DFT results

AlB3N4 (No. 12) was studied in PBE0@PBE, where its calculated electronic band gap equals 4.79 eV.
TiNbAlC (No. 186) was studied in DFT (PBEsol), where its density of electronic states g(E) within roughly 0.2 eV on either side of the Fermi level equals 0.346 states/eV per atom.
Ba4InNbO8 (No. 12) (under 12 GPa pressure) was studied in GLLB-SC, where its orientationally averaged effective hole mass (harmonic average) equals 1.568 m_0.
In experiments on Ag (Fm-3m), the volume is 17.05 Å³/atom (293 K, diffraction). Within EAM (force field), Ag (No. 166) is found to have an average volume per atom of 17.0 Å3/atom.
AuCu3Sn4 (No. 51) (biaxial ε_∥ = +1%, (001) plane) was studied in PET-MAD-S 1.6 (machine-learned potential), where its average volume per atom equals 20.1 Å3/atom.
As measured, Mg0.5Zn0.5O (alloy, P63mc) has a band gap of 4.5 eV (film). Within r2SCAN meta-GGA, ordered Mg0.5Zn0.5O (No. 12) (+2% [010] uniaxial strain) is found to have a calculated electronic band gap of 2.63 eV.
Experimentally, NiSi2 (Fm-3m) has a volume of 13.17 Å³/atom (diffraction). Within r2SCAN meta-GGA, CaF2-type NiSi2 is found to have an average volume per atom of 13.0 Å3/atom.
Within DFT (PBE), ZrSi2O6 (C222) is found to have a density of 2.561 g/cm³, a mean nearest-neighbour (NN) spacing of 1.674 angstrom, a unit cell dimension a of 5.232 angstrom, a b lattice parameter of 9.969 angstrom, a c-axis lattice parameter of 6.051 angstrom and a ⟨d_NN⟩ (Zr site, 4-fold coordination) of 1.951 angstrom.
Within DFT (PBEsol), ordered Ta0.5Nb0.5C (No. 123) is found to have an elastic modulus C13 of 151.0 GPa, an elastic modulus C33 of 704.4 GPa, an elastic modulus C44 of 170.6 GPa, a VRH Poisson's ratio of 0.241, a polycrystalline longitudinal elastic wave velocity v_l of 7.375 km s⁻¹ and a transverse wave speed c_T in a polycrystalline solid of 4.310 km s⁻¹.
In experiments on unstrained AgAlTe2 (I-42d), the volume is 29.31 Å³/atom (diffraction). AgAlTe2 (I-42d) (+0.75% biaxial strain in the (001) plane) was studied in SevenNet-l3i5+D3(BJ) (machine-learned potential), where its average volume per atom equals 30.2 Å3/atom.
Al4P3Bi (No. 38) was studied in PET-OMAD-S (machine-learned potential), where its lowest ω_opt(Γ) (< 0 if imaginary) equals 40.90 1/cm.
Within optB86b-vdW, ordered PbS0.25Se0.25Te0.5 (No. 25) (biaxial ε_∥ = -1.6%, (001) plane) (remark: doubtful) is found to have an orientationally averaged effective hole mass (harmonic average) of 0.123 m_0.
Within HSE06@PBE, ilmenite-type LiAsO3 (biaxial ε_∥ = -1.6%, (0001) plane) is found to have a calculated electronic band gap of 5.89 eV.
Within rev-vdW-DF2, BN (No. 187) ((0001)-plane biaxial strain: +2%, cell clamped out of plane) (remark: doubtful) is found to have an orientationally averaged effective hole mass (harmonic average) of 0.946 m_0.
Measurements on BaAgBi (P63/mmc) find a = 4.942, c = 9.125 Å (293 K, diffraction). BaAgBi (No. 194) was studied in r2SCAN meta-GGA, where its unit cell dimension a equals 4.982 angstrom, its c-axis lattice parameter equals 9.337 angstrom, its density equals 7.516 g/cm³, its mean nearest-neighbour (NN) spacing equals 3.152 angstrom, its shortest Bi–neighbor distance in the first coordination shell equals 2.876 angstrom and its maximum first-shell Bi–neighbour separation r_max equals 2.876 angstrom.
Co2FeAl (No. 225) (+1.5% [001] uniaxial strain) was studied in DFT (PBE) (remark: doubtful), where its density of electronic states g(E) within roughly 0.2 eV on either side of the Fermi level equals 0.256 states/eV per atom and its spin polarisation in the vicinity of the Fermi level equals 70.52 %.